| Formula | Space group | Case | experiment | Method | Remark | Result |
|---|---|---|---|---|---|---|
| SrEuAsI | R3m | +2.25% shear strain between [1-100] and [0001] | - | DFT (PBEsol) | - | largest spin moment on one atom 6.600 μB; energy relative to the unstrained cell 1.283 meV/atom; shear stress 0.567 GPa |
| ordered Ge₀.₅Si₀.₅C | R3m | - | - | SevenNet-l3i5 (machine-learned potential) | - | bulk modulus 202 GPa |
| Co₃YAs₃ | Ama2 | - | - | DFT (PBE) | - | formation energy -0.44 eV per atom |
| HgCd₆Te₇ | R3m | - | - | Stillinger-Weber (force field) | - | elastic constant C44 17.32 GPa; Poisson's ratio (Hill average) 0.305; longitudinal speed of sound in a polycrystal 3.317 km/s; transverse speed of sound in a polycrystal 1.756 km/s; elastic Debye temperature 180.5 K |
| Al₄CuRh | P4/mmm | - | - | DFT (PBEsol) | - | volume 16.3 Å³ per atom |
| TiMo6 | Fmmm | -0.8% biaxial strain in the (010) plane | - | DFT (PBEsol) | - | density of states within about 0.2 eV of the Fermi level 0.714 states/eV per atom; energy relative to the unstrained cell 2.790 meV/atom; mean in-plane stress, positive in tension -3.355 GPa |
| alpha-SnO | P4/nmm | - | volume = 18.13 Å³/atom (296 K, diffraction) | DFT-LDA | - | volume 16.9 Å³ per atom |
| ordered GaTe₀.₂₅Se₀.₇₅ | P3m1 | -3% biaxial strain in the (0001) plane, other dimensions held | - | PBE+D3(BJ) | - | computed smallest direct gap 0.675 eV |
| HfCrNbN3 | I4mm | on the lattice of HfTiNbN3 | - | LAK | - | density of states within about 0.2 eV of the Fermi level 0.340 states/eV per atom; spin polarisation near the Fermi level 4.99 %; largest spin moment on one atom 2.988 μB |
| BiHgCs₂F₆ | Fm3̄m | at 4 GPa | - | PET-MAD-S 1.6 (machine-learned potential) | - | volume 20.3 Å³ per atom |
| FeCdSr₂O₄ | I4/mmm | - | - | PET-OMat-S (machine-learned potential) | without LO-TO splitting | highest zone-center phonon 543 cm⁻¹ |
| Mn₃CrGe₄ | R3 | -3.6% uniaxial strain along [0001], other dimensions held | - | DFT (PBE) | - | magnetic moment 0.79 μB per atom |
| Mo3Mn3C | Fd-3m | - | - | DFT (PBE) | - | volume 12.2 Å³ per atom |
| HfSiC2 | R3m | - | - | GW (G0W0 from PBE) | - | computed band gap 1.63 eV |
| Cu5NiSn2 | Amm2 | at 7.5 GPa | - | DFT-LDA | - | density of states at the Fermi level 0.370 states/eV per atom |
| ordered NiGe₀.₂₅Si₀.₇₅ | Pm | at 4 GPa | - | DFT (PBE) | - | computed band gap 0.00 eV |